Calculated properties

Formula	Space group	System	Theory	Remark	Volume per atom [Å3/atom]	expt.
CSi7	R3	-	PBEsol	-	15.6	-
PbSnSTe	Pmm2	(001) in-plane biaxial strain of +0.5%	SevenNet-l3i5 (machine-learned potential)	-	31.9	-
bismuth tantalate	Cmmm	relaxed from Cmmm	PBEsol	-	14.1	BiTaO4 (Pnna): volume = 13.72 Å³/atom (diffraction)
La3ScO6	Cm	-	LDA	-	14.7	-
PtCu4	Immm	(001) in-plane biaxial strain of +0.8%	MACE-MPA-0 (machine-learned potential)	-	12.9	-
PbAl2HfO6	P4/mmm	-	PBEsol	-	10.2	-
zincblende manganese mononitride	-	-	PBEsol	-	9.3	-
niobium dioxide	C2/m	-	PET-OMAD-S (machine-learned potential)	-	13.3	NbO2 (I41/a): volume = 11.59 Å³/atom (diffraction)
SnSi5Ge6	Pm	-0.8% [100] uniaxial strain	GFN1-xTB (tight binding)	-	23.7	-
CdZnSSe	P3m1	-	PBE	-	24.8	-
Cd3BeSe4	Cmmm	-	PBEsol	-	21.0	-
bromine trifluoride	Cmc21	-	rev-vdW-DF2	doubtful	16.3	volume = 16.07 Å³/atom (diffraction)
Pb2MnN2	I4/mmm	-	rev-vdW-DF2	-	19.1	-
Ag2ZnGeS4	I-4	-	LDA	-	20.1	-
Hf2TiNbN4	R3m	(0001) in-plane biaxial strain of +2%	r²SCAN	-	11.1	-
CuH2N	I-4	at 2 GPa	PET-OMat-S (machine-learned potential)	-	10.2	-